WTaS2Se2 (P-6m2, no. 187), neutral point defect Li(i), supercell of 24 atoms by PBE+D3(BJ) => D(E) averaged from about 0.4 eV below to about 0.4 eV above EF 0.331 states/eV per atom
HfMoN2 (P-6m2, no. 187), (11-20) surface plane, d_slab = 3.6 Å by GGA-PBE => surface energy γ 1.41 J/m2
Si3GeSn2 (P3m1), (11-20) surface, 8.4 Å film, hydrogen-capped by revPBE (remark: doubtful: it includes the strain energy of another functional's geometry) => E_surf with the bulk solid and H2 molecules as reference states 0.155 J/m2
WZ indium phosphide, (10-10) surface plane, d_slab = 7.1 Å by HSE06@PBE => CBM depth below vacuum 3.59 eV; vs experiment: InP (F-43m): electron affinity = 4.4 eV (300 K)
TiSnO4 (I-4m2, no. 119), (100) surface plane, d_slab = 5.7 Å by HSE03 => calculated min. direct gap 3.748 eV
WZ aluminum arsenide, (11-20) surface plane, d_slab = 8.0 Å by GGA-PBEsol => surface energy γ 0.73 J/m2
lithium sulfide (Immm, no. 71), neutral point defect Li(S), (110) biaxial strain ε = +3.6%, 24-atom cell, Li-rich limit by PET-OMat-S+D3(BJ) (machine-learned potential) => ΔEf 1.94 eV
lithium iodate (P3, no. 143), neutral point defect V(I), 30-atom simulation cell, with respect to the elemental phases by r²SCAN => ΔEf 6.70 eV
bismuth telluride (R-3m, no. 166), freestanding sheet, 1-layer slab by PBEsol+D3(BJ) => CBM depth below vacuum 4.17 eV; vs experiment: Bi2Te3 (R-3m): electron affinity = 5.2 eV
InGaSe2 (P-3m1, no. 164), freestanding sheet, 2 layers thick by HSE06@PBE => CBM depth below vacuum 4.13 eV
NbVO5 (Cm, no. 8), (010) surface plane, d_slab = 9.3 Å by GGA-PBE => nearest-neighbor distance averaged over all atoms 1.744 angstrom, slab thickness between the outermost nuclei 8.507 angstrom, shortest nearest-neighbor distance 1.595 angstrom
Al4P2AsSb (Cm, no. 8), (010) surface plane, d_slab = 10.1 Å by HSE06@PBE => valence band maximum below the vacuum level 5.60 eV
hcp strontium, (10-10) surface plane, d_slab = 14.5 Å by GGA-PBEsol => surface energy γ 0.40 J/m2
HfTiSi2 (Pmc21, no. 26) by GGA-PBE => atomic volume 16.2 Å^3/atom
ScGaAlInO6 (R3, no. 146) by GGA-PBE => atomic volume 11.9 Å^3/atom
orthorhombic gadolinium scandate, (100) surface plane, d_slab = 5.8 Å by rigid-ion Morse (force field) => surface energy γ 1.41 J/m2
2H-aluminum phosphide, (10-10) surface plane, d_slab = 13.4 Å by GGA-PBEsol => CBM depth below vacuum 4.07 eV
silicon carbide (R-3m, no. 166), (11-20) surface plane, d_slab = 7.7 Å by PET-OMAD-S (machine-learned potential) => surface energy γ 2.56 J/m2; vs experiment: SiC (hexagonal, P63mc): mean surface energy = 3 J/m²
TiCu2Al (P4mm, no. 99), (110) surface plane, d_slab = 4.1 Å by GGA-PBEsol => vacuum work function 4.10 eV
Fe2Ni (P-3m1), (0001) surface, 7.2 Å film by MACE-MPA-0 (machine-learned potential) => surface energy γ 2.54 J/m2
LaSbTe (P4/nmm, no. 129) by PET-MAD-S 1.6 (machine-learned potential) => atomic volume 31.6 Å^3/atom
YCd2 (P6/mmm, no. 191) by PET-OMat-S (machine-learned potential) => atomic volume 24.9 Å^3/atom; vs experiment: YCd2 (P-3m1): volume = 24.09 Å³/atom (diffraction)
LiIrGa2 (I4/mmm, no. 139), neutral point defect V(Li), 32-atom simulation cell, +1.5% equibiaxial strain parallel to (001) by GGA-PBEsol => average outward relaxation of the first-neighbor shell around the defect -0.047 angstrom, largest host-atom relaxation distance 0.115 angstrom
CoPtAl2 (Pmc21, no. 26), (010) surface plane, d_slab = 10.3 Å by SevenNet-0 (machine-learned potential) => surface energy γ 1.36 J/m2
CdHgZnSe3 (Imm2, no. 44), point defect Ga(Hg), sublattice concentration 1/5 by GGA-PBEsol (remark: doubtful) => ΔE_sub -0.25 eV
Hf2ZrS5Se (Cm, no. 8), freestanding sheet, 2 layers thick by PBE+D3(BJ) => nearest-neighbor distance averaged over all atoms 2.550 angstrom, thickness between the outermost atoms 8.941 angstrom, average layer-to-layer distance 5.848 angstrom
Mg2CdZn3O6 (P3m1), neutral O vacancy (site 2 of 6), 48-atom cell by HSE06 => calculated max. energy gap near EF 1.871 eV, calculated highest occupied to lowest unoccupied eigenvalue gap 1.871 eV
AlGaPSb (Pm) by PBE+D3 => calculated E_gap 0.00 eV
zinc-blende gallium antimonide (F-43m, no. 216), (110) surface plane, d_slab = 11.0 Å by revPBE (remark: doubtful: it includes the strain energy of another functional's geometry) => surface energy γ 0.38 J/m2
CoNi2Si6 (Immm, no. 71), (001) surface plane, d_slab = 17.0 Å by GGA-PBEsol => surface energy γ 1.56 J/m2
WMoO4 (Cm, no. 8) by GGA-PBE (remark: doubtful) => conduction-band effective mass 0.63 m0
C54 titanium disilicide (Fddd, no. 70), (001) surface plane, d_slab = 12.7 Å by r²SCAN (remark: doubtful: it includes the strain energy of another functional's geometry) => surface energy γ 2.00 J/m2